Simulation summary

| Compound | Space group | experiment | Method | Result |
|---|---|---|---|---|
| B1 magnesium selenide | - | - | PBEsol | shear modulus (Hill average) 44.53 GPa; Young's modulus (Hill average) 108.9 GPa; elastic constant C11 127.8 GPa; elastic constant C12 34.31 GPa; elastic constant C44 43.11 GPa |
| cinnabar (mercuric sulfide) | P3$_{1}$21, no. 152 | volume 23.55 Å³/atom (diffraction) | PET-MAD-S 1.6 (machine-learned potential) | volume 25.0 Å³/atom |